| Compound | Symmetry | System | Method | Remark | Result | experiment |
|---|---|---|---|---|---|---|
| Ba2BiFeO5 | Cmc21 | - | r2SCAN+U and HSE06 | has imaginary modes | ε_∞ 4.29; refractive index n 2.07; refractive index anisotropy (Δn) 0.146; electronic zero-frequency reflectivity R(0) 0.122; optical polarizability 19.6 Å³ per formula unit; max. polar LO freq. 651 cm⁻¹ | - |
| RbSrCl3 | Pnma | electrons | r2SCAN+SOC | - | absolute Seebeck coefficient S(T = 600 K) at doping level N = 1e+18 cm⁻³ -474 uV/K; absolute Seebeck coefficient S(T = 600 K) at doping level N = 1e+19 cm⁻³ -279 uV/K; absolute Seebeck coefficient S(T = 600 K) at doping level N = 1e+20 cm⁻³ -110 uV/K | - |
| ScHfN2 | P4/mmm | - | r2SCAN | - | (1/ρ)(dρ/dT) at 300 K 0.47 % per K; electrical resistivity at 77 K 0.78 uOhm cm; 8 nm wire resistivity at 300 K along the best of three axes 19 uOhm cm; current-weighted MFP at 300 K 11 nm; τ_Drude (300 K) 10 fs; Wiedemann–Franz electronic thermal conductivity at 300 K 73 W m⁻¹ K⁻¹ | - |
| CuInGeSe4 | I-4, No. 82 | temperature: 300 K | r2SCAN+rVV10 | - | phonon thermal conductivity 4.7 W m⁻¹ K⁻¹; phonon thermal conductivity of the isotopically pure crystal 4.8 W m⁻¹ K⁻¹; κ_lat (grain size 100 nm) 2.5 W m⁻¹ K⁻¹; lattice contribution to the thermal diffusivity 3.0 mm²/s; C_V per unit volume 1.57 MJ/(m³ K); heat-capacity-weighted anharmonic phonon linewidth as a percentage of frequency 1.4 | - |
| MoO3-II | - | - | r2SCAN+rVV10 | - | vibrational Helmholtz energy A_vib at 50 K 77 meV per atom; vibrational Helmholtz energy A_vib at 100 K 75 meV per atom; vibrational Helmholtz energy A_vib at 200 K 67 meV per atom; vibrational Helmholtz energy A_vib at 298 K 51 meV per atom; vibrational Helmholtz energy A_vib at 600 K -31 meV per atom; vibrational Helmholtz energy A_vib at 1000 K -194 meV per atom | - |
| ZnIr2S4 | Fd-3m, No. 227 | - | r2SCAN | - | average self-force constant of Zn 86 N/m; average self-force constant of Ir 349 N/m; average self-force constant of S 209 N/m | - |
| Ba2La2ZnW2O12 | R-3, No. 148 | - | r2SCAN | - | square root of the per-axis mean-square displacement (MSD) of Ba at 298 K 0.090 Å; square root of the per-axis mean-square displacement (MSD) of La at 298 K 0.078 Å; square root of the per-axis mean-square displacement (MSD) of Zn at 298 K 0.078 Å; square root of the per-axis mean-square displacement (MSD) of W at 298 K 0.062 Å; square root of the per-axis mean-square displacement (MSD) of O at 298 K 0.095 Å | - |
| half-Heusler LiGaSi | - | - | r2SCAN | signs depend on the cell's orientation | d14 coefficient 2.0 pC/N | - |
| β-brass (CuZn) | Pm-3m | - | r2SCAN | - | pressure derivative of the highest mode frequency 3.4 cm-1/GPa; γ_i of the highest-frequency mode 2.17; lowest Grüneisen parameter among modes from 50 cm-1 upward 2.17; bulk modulus B 135 GPa | bulk modulus = 116.1 GPa (298 K, adiabatic, from single-crystal elastic constants, ultrasonic) |
| In2SiS3 | P-1, No. 2 | conduction electrons | HSE06+SOC | - | maximum power factor per unit relaxation time (PF/τ) at 300 K 10 ×10¹⁰ W/(m K² s); maximum power factor per unit relaxation time (PF/τ) at 600 K 25 ×10¹⁰ W/(m K² s); maximum power factor per unit relaxation time (PF/τ) at 900 K 40 ×10¹⁰ W/(m K² s) | - |
| Ge(SeO3)2 | P2_1/c, No. 14 | - | r2SCAN | - | vibrational Helmholtz energy A_vib at 50 K 75 meV per atom; vibrational Helmholtz energy A_vib at 100 K 74 meV per atom; vibrational Helmholtz energy A_vib at 200 K 65 meV per atom; vibrational Helmholtz energy A_vib at 298 K 50 meV per atom; vibrational Helmholtz energy A_vib at 600 K -31 meV per atom; vibrational Helmholtz energy A_vib at 1000 K -193 meV per atom | - |
| Ca2MnO4 | I4/mmm, No. 139 | - | r2SCAN+U | without LO-TO splitting | highest optical phonon frequency at Γ 634 cm⁻¹ | - |
| La2HfSe5 | Pnma | - | r2SCAN | - | root-mean-square displacement of selenium atoms along a at 298 K 0.099 Å; rms displacement of Se along the b axis at 298 K 0.086 Å; square root of the c-axis mean-square displacement (MSD) of Se at 298 K 0.088 Å | - |
| MgP6N12H4 | Cmce, No. 64 | - | r2SCAN | - | linear strain along a (%) per 1% increase in volume 0.31; per cent change in b-axis length for a unit-cell volume change of 1 per cent 0.25; axial strain ε_c (%) at a volume strain of 1% 0.45 | - |
| NaFeF3 | Pnma, No. 62 | - | r2SCAN+U | - | square root of the per-axis mean-square displacement (MSD) of Na at 298 K 0.134 Å; square root of the per-axis mean-square displacement (MSD) of Fe at 298 K 0.089 Å; square root of the per-axis mean-square displacement (MSD) of F at 298 K 0.128 Å | - |
| BaSr2F8 | Immm | - | r2SCAN | has imaginary modes; without LO-TO splitting | highest optical phonon frequency at Γ 402 cm⁻¹ | - |
| C6H26As2Mn3N8S6 | P-1, No. 2 | - | r2SCAN+rVV10 and HSE06 | - | frequency of the strongest IR mode 3340 cm⁻¹; intensity of the strongest IR band 3146 km/mol; total IR intensity 14213 km/mol; max. polar LO freq. 3458 cm⁻¹ | - |
| Rh2(SO4)3 | R-3, No. 148 | p-type transport | r2SCAN+SOC | The holes are so heavy that they may hop rather than move in bands, which the calculation assumes | absolute Seebeck coefficient S(T = 900 K) at doping level N = 1e+18 cm⁻³ 864 uV/K; absolute Seebeck coefficient S(T = 900 K) at doping level N = 1e+19 cm⁻³ 667 uV/K; absolute Seebeck coefficient S(T = 900 K) at doping level N = 1e+20 cm⁻³ 468 uV/K; absolute Seebeck coefficient S(T = 900 K) at doping level N = 1e+21 cm⁻³ 269 uV/K | - |
| Ce4As3 | I-43d | - | r2SCAN+rVV10 | - | calculated VBM–CBM gap 0.00 eV | - |
| Li2VO(SO4)2 | I4cm, No. 108 | - | r2SCAN+U | - | formation energy relative to the convex hull 1 meV per atom; theoretical density 2.68 g/cm³ | - |
| HgBeSe2 | Pna2_1, No. 33 | - | r2SCAN | - | rms deviation of beryllium atoms from their equilibrium positions along one axis at 0 K 7.0 pm; rms deviation of beryllium atoms from their equilibrium positions along one axis at 300 K 10.8 pm; rms deviation of selenium atoms from their equilibrium positions along one axis at 0 K 4.2 pm; rms deviation of selenium atoms from their equilibrium positions along one axis at 300 K 9.9 pm; rms deviation of mercury atoms from their equilibrium positions along one axis at 0 K 4.3 pm; rms deviation of mercury atoms from their equilibrium positions along one axis at 300 K 14.4 pm | - |
| Aurivillius-phase Bi2W2O9 | Pbcn, No. 60 | - | r2SCAN | - | spontaneous polarization 0.0 μC cm⁻² | - |
| CoCr2SeS3 | Imm2, No. 44 | - | r2SCAN | - | square root of the per-axis mean-square displacement (MSD) of Co at 298 K 0.081 Å; square root of the per-axis mean-square displacement (MSD) of Cr at 298 K 0.074 Å; square root of the per-axis mean-square displacement (MSD) of Se at 298 K 0.077 Å; square root of the per-axis mean-square displacement (MSD) of S at 298 K 0.078 Å | - |
| MgHfO3 | R3c, No. 161 | - | r2SCAN | - | largest linear electro-optic coefficient 6.99 pm/V; maximum n³r 51.1 pm/V; maximum n³r/ε with ε along the applied field 3.06 pm/V | - |
| B2 TiCo | Pm-3m | - | r2SCAN | - | pressure derivative of the highest mode frequency 2.6 cm-1/GPa; γ_i of the highest-frequency mode 1.72; lowest Grüneisen parameter among modes from 50 cm-1 upward 1.72; bulk modulus B 161 GPa | bulk modulus = 154 GPa |
| α-Na2PtO3 | C2/c | at 300 K | r2SCAN | - | median mean free path of heat carriers 38 nm; κ-weighted median phonon speed 2.9 km s⁻¹; median lifetime of the phonons responsible for heat conduction 12 ps | - |
| rock-salt NaCl | Fm-3m | electrons | r2SCAN+SOC | - | absolute Seebeck coefficient S(T = 900 K) at doping level N = 1e+18 cm⁻³ -521 uV/K; absolute Seebeck coefficient S(T = 900 K) at doping level N = 1e+19 cm⁻³ -325 uV/K; absolute Seebeck coefficient S(T = 900 K) at doping level N = 1e+20 cm⁻³ -145 uV/K | - |
| AgAuS2 | C2/m | at 300 K | r2SCAN+rVV10 | - | median v_g of heat-carrying phonons along the κ_max direction 1.8 km s⁻¹; median τ_ph (heat carriers, highest-κ direction) 5.3 ps | - |
| AgMg2WO6 | P1, No. 1 | temperature: 300 K | r2SCAN | - | 100 × F_cubic/F_harmonic at classical thermal displacements 17; four-phonon share of heat-carrying phonon scattering in per cent 9; tunnelling contribution as a percentage of thermal conductivity 10 | - |
| LaIrIn5 | P4/mmm, No. 123 | - | r2SCAN | - | zero-point volume expansion 0.31 % of volume; mean atomic volume V_at (T = 300 K) 24.52 Å^3/atom; crystal density (300 K) 8.76 g/cm³; static-lattice bulk modulus 77 GPa; 0 K bulk modulus 76 GPa; 300 K bulk modulus 73 GPa | - |
| Sr3AlP3 | Cmce, No. 64 | - | r2SCAN+rVV10 and r2SCAN | - | frequency of the strongest IR mode 371 cm⁻¹; intensity of the strongest IR band 685 km/mol; total IR intensity 3812 km/mol; max. polar LO freq. 425 cm⁻¹ | - |
| CuGaTiSe3 | Cmcm, No. 63 | - | r2SCAN | has imaginary modes; without LO-TO splitting | highest optical phonon frequency at Γ 270 cm⁻¹ | - |